DFT results

## Cd2Br5Cl [C2]
PBEsol results
volume per atom: 35.9 Å^3/atom

## Ti2V2Pt [I4/mmm]
r2SCAN results
volume per atom: 14.8 Å^3/atom

## GeSi5C2 [Pmm2]
LDA results
volume per atom: 14.6 Å^3/atom

## Nb2Ga [I4/mmm]
PBEsol results
volume per atom: 16.7 Å^3/atom

## Pb5SSe3Te [R3m]
LDA results
volume per atom: 27.5 Å^3/atom

## Ga3Al2P4As [R3m]
PET-MAD-S 1.6 (machine-learned potential) results
volume per atom: 20.8 Å^3/atom

## LaSc2O4I [P4/mmm]
HSE06 results
volume per atom: 17.2 Å^3/atom

## Pb2CaSbBr2Cl [P4/mmm]
PET-OMAD-S (machine-learned potential) results
volume per atom: 32.8 Å^3/atom

## Ta2V2WCr [P4mm]
HSE12 results
volume per atom: 14.9 Å^3/atom

## NbMoRuC [P-6m2]
LDA results
volume per atom: 12.9 Å^3/atom

## NbNi [P4/mmm]
vdW-DF3-opt2 results
volume per atom: 14.0 Å^3/atom

## Co2Si [P-62m]
r2SCAN+rVV10 results
volume per atom: 11.0 Å^3/atom
experiment: Co2Si (Pnma): volume 10.89 Å³/atom (diffraction)

## Ni2In [Fd-3m]
r2SCAN results
volume per atom: 13.6 Å^3/atom
experiment: Ni2In (P63/mmc): volume 12.97 Å³/atom (diffraction)

## TiMoInC [P6_3mc]
PET-OMat-S (machine-learned potential) results
volume per atom: 14.8 Å^3/atom

## SnGe4 [Imma], +1.2% biaxial strain in the (100) plane
GFN1-xTB (tight binding) results
volume per atom: 26.0 Å^3/atom

## SnReS4 [Cm]
LDA results
volume per atom: 19.1 Å^3/atom

## BaSrNb2O6 [Fm-3m]
PBEsol results
volume per atom: 13.3 Å^3/atom

## CuAuCdSnTe4 [I-4]
r2SCAN+rVV10 results
volume per atom: 31.1 Å^3/atom

## MgSc2C2 [P-3m1]
PBEsol results
volume per atom: 13.1 Å^3/atom

## BaTaNbO6 [Cm], +0.75% uniaxial strain along [001]
PET-MAD-S 1.6+D3(BJ) (machine-learned potential) results
volume per atom: 15.6 Å^3/atom

## MgGa3 [Pm-3m]
PBEsol results
volume per atom: 17.8 Å^3/atom

## AgCu5 [P4/mmm], at 20 GPa
rev-vdW-DF2 results
volume per atom: 11.4 Å^3/atom

## Mg2SiO4 [P-3m1]
r2SCAN results
volume per atom: 10.4 Å^3/atom
experiment: Mg2SiO4 (Pnma): volume 10.37 Å³/atom (295 K, diffraction)

## TiNbSi2 [C2/m]
r2SCAN results
volume per atom: 15.2 Å^3/atom